intermetallic ZrTa₂Rh₉ in P3̄m1, #164, -1% uniaxial strain along [11-20] | PET-OMat-S (machine-learned potential) (remark: without LO-TO splitting) | highest zone-center phonon: 242 cm⁻¹
CoPt2Cu in Pmmm | DFT (PBEsol) (remark: without LO-TO splitting) | highest zone-center phonon: 234 cm⁻¹
RuPtCuAl in Pmmm | r2SCAN meta-GGA (remark: without LO-TO splitting) | highest zone-center phonon: 320 cm⁻¹
Hg₂SeTe in R3m, #160 | r2SCAN meta-GGA (remark: without LO-TO splitting) | highest zone-center phonon: 167 cm⁻¹
alpha-cristobalite GeO₂ in P4₁2₁2, #92 | DFT (PBEsol) (remark: without LO-TO splitting) | highest zone-center phonon: 909 cm⁻¹; vs lab value: GeO2 (rutile-type, P42/mnm): highest zone-centre phonon = 873 cm⁻¹ (300 K, micro-Raman spectroscopy)
Al2BP2As in P3m1, -1% biaxial strain in the (10-10) plane | DFT (PBEsol) (remark: without LO-TO splitting) | highest zone-center phonon: 707 cm⁻¹
wurtzite InAs in P63mc, +1.6% uniaxial strain along [0001] | DFT (PBEsol) (remark: without LO-TO splitting) | highest zone-center phonon: 209 cm⁻¹; vs lab value: InAs (P63mc): highest zone-centre phonon = 217.2 cm⁻¹ (nanostructure, 78 K, Raman scattering)
scandium zinc rhodium oxide (ScZnRhO₄) in Imma, #74, -0.75% biaxial strain in the (100) plane | r2SCAN meta-GGA (remark: without LO-TO splitting) | highest zone-center phonon: 653 cm⁻¹
intermetallic ZrTaRu₂ in P4/mmm, #123 | PET-OMat-S (machine-learned potential) (remark: without LO-TO splitting) | highest zone-center phonon: 206 cm⁻¹
palladium phosphide (Pd₂P) in Fm3̄m, #225 | DFT-LDA (remark: without LO-TO splitting) | highest zone-center phonon: 285 cm⁻¹
strontium calcium zinc chloride (SrCaZn₂Cl₈) in I4̄, #82, +3.6% shear strain between [001] and [110] | DFT (PBEsol) (remark: without LO-TO splitting) | highest zone-center phonon: 291 cm⁻¹
Sc2TaNbGe2 in P-4m2 | MACE-MPA-0 (machine-learned potential) (remark: without LO-TO splitting) | highest zone-center phonon: 221 cm⁻¹
Hf₂N₂S in I4/mmm, #139 | r2SCAN meta-GGA (remark: without LO-TO splitting) | highest zone-center phonon: 664 cm⁻¹
calcium aluminum sulfide (CaAl₂S₄) in R3̄m, #166, +4.5% shear strain between [1-100] and [0001] | vdW-DF3-opt2 (remark: without LO-TO splitting) | highest zone-center phonon: 575 cm⁻¹
yttrium aluminum carbide (Y₆Al₂C) in Fm3̄m, #225 | DFT (PBEsol) (remark: without LO-TO splitting) | highest zone-center phonon: 452 cm⁻¹
sodium zinc phosphide (NaZnP) in P6₃/mmc, #194 | DFT (PBEsol) (remark: without LO-TO splitting) | highest zone-center phonon: 345 cm⁻¹
zinc niobium fluoride (ZnNbF₆) in P312, #149, at 20 GPa | r2SCAN meta-GGA (remark: without LO-TO splitting) | highest zone-center phonon: 690 cm⁻¹
magnesium lanthanum arsenide (Mg₂LaAs₂) in P3̄m1, #164 | BLYP (remark: without LO-TO splitting) | highest zone-center phonon: 249 cm⁻¹
francium nickel hydride (FrNiH) in Cmcm, #63, on the lattice of FrPdH | PET-MAD-S 1.6 (machine-learned potential) (remark: without LO-TO splitting) | highest zone-center phonon: 1587 cm⁻¹
trigonal BaSi₂ in P3̄m1, #164, +1.8% shear strain between [0001] and [1-100] | HSE06 hybrid DFT (remark: without LO-TO splitting) | highest zone-center phonon: 416 cm⁻¹; vs lab value: BaSi2 (orthorhombic, Pnma): highest zone-centre phonon = 486 cm⁻¹ (film, Raman microscopy)
strontium calcium oxide (Sr₅CaO₆) in C2/m, #12 | PET-MAD-S 1.6 (machine-learned potential) (remark: without LO-TO splitting) | highest zone-center phonon: 438 cm⁻¹
CCa₂La₄NSn₂ in I4/mmm, #139 | HISS (remark: without LO-TO splitting) | highest zone-center phonon: 421 cm⁻¹
Ag7Sn in Fm-3m, +0.5% biaxial strain in the (111) plane | DFT (PBEsol) (remark: without LO-TO splitting) | highest zone-center phonon: 172 cm⁻¹
Zr2As in I4/mmm | SOGGA11 (remark: without LO-TO splitting) | highest zone-center phonon: 262 cm⁻¹